Simulation summary

InAlO3 in R3m, +1.6% uniaxial strain along [0001], other dimensions held by GGA-PBE -> average distance from each atom to its closest neighbor 1.970 Å, shortest center-to-vertex distance in the Al coordination polyhedron 1.892 Å, maximum first-shell bond length around aluminum 1.939 Å
CdZrNi₂In in Cmmm, +1% uniaxial strain along [001], other dimensions held by GGA-PBEsol -> density of states within about 0.2 eV of the Fermi energy 0.616 states/eV per atom
MoCo₂ in Fd3̄m by GGA-PBE -> density of states within about 0.2 eV of the Fermi energy 1.616 states/eV per atom, spin polarization near the Fermi level -24.31 %, highest spin magnetic moment among all atomic sites 0.666 μ_B
Zr₃O in R3̄c by GGA-PBE -> a-axis lattice constant 5.659 Å, c 15.63 Å, ρ 6.659 g/cm³, average distance from each atom to its closest neighbor 2.275 Å, shortest interatomic distance involving Zr 2.275 Å [experiment: a = 5.63, c = 15.592 Å (diffraction)]
HfSi3O8 in P3m1 by PBE0@PBE -> theoretical lowest direct bandgap 6.940 eV
Nb₃Al₅ in Pmmm by MACE-MPA-0 (machine-learned potential) -> minimum optical phonon frequency ω_min at the Γ point (imaginary modes negative) 131.8 cm⁻¹
InAl₃N₄ in P3m1, -1.2% uniaxial strain along [0001] by GGA-PBEsol -> mean transverse strain ε_trans 0.298 %
w-BN by LDA -> Debye temperature (elastic) 1936 K [experiment: Debye temperature = 1460 K (w-BN (wurtzite))]
P₂MnFeO₆ in R3m by GGA-PBEsol -> highest spin magnetic moment among all atomic sites 4.074 μ_B
Mg₂Cd in Cmcm, +0.8% uniaxial strain along [010] by GGA-PBE -> maximum first-shell bond length around magnesium 3.251 Å, mean transverse strain ε_trans -0.175 %
ScInN₂ in C2 by r²SCAN+D3(BJ) -> theoretical E_gap 2.17 eV
InGa3PAs3 in Pmm2 by HSE03 -> theoretical E_gap 0.85 eV
CdNi₂Br₆, two-dimensional (2D) nanosheet by HSE -> EA 3.89 eV
SnCl₄ in P2/c, on the lattice of ZrCl4 by r²SCAN+rVV10 -> theoretical lowest direct bandgap 2.774 eV
HfSi₂CGe₂ in Cm by PET-OMAD-S (machine-learned potential) -> minimum optical phonon frequency ω_min at the Γ point (imaginary modes negative) 52.83 cm⁻¹
WMoO₆ in P2₁, +1.6% biaxial strain in the (001) plane by GGA-PBEsol -> maximum first-shell bond length around oxygen 2.043 Å, εzz (z normal to the (001) plane) -3.275 %
GeSi₂ in Cm, -0.75% biaxial strain in the (001) plane by PET-OMat-S (machine-learned potential) -> strain energy per atom 1.198 meV per atom, average in-plane stress (tensile positive) -1.182 GPa
ZrV₂TaSi₈ in C222 by PET-OMat-S (machine-learned potential) -> bulk modulus B0 160 GPa
NiB in Pnma by r²SCAN -> average volume per atom 7.9 Å³ per atom [experiment: NiB (Cmcm): volume = 8.02 Å³/atom (diffraction)]
InGaAsSb in Pmm2, on the lattice of InGaPSb by GGA-PBE -> average distance from each atom to its closest neighbor 2.572 Å, average As-site bond length (4 nearest neighbors) 2.575 Å
Pd2Si in Fm-3m by PET-OMat-S (machine-learned potential) -> minimum optical phonon frequency ω_min at the Γ point (imaginary modes negative) 184.6 cm⁻¹
ZnSiO₃ in R32 by MACE-MPA-0 (machine-learned potential) -> minimum optical phonon frequency ω_min at the Γ point (imaginary modes negative) 72.83 cm⁻¹
YMnSi in P4/nmm by GGA-PBEsol -> net magnetization 0.62 μB/atom
Ti₄C₃N in Pm3̄m by r²SCAN -> formation enthalpy -1.31 eV/atom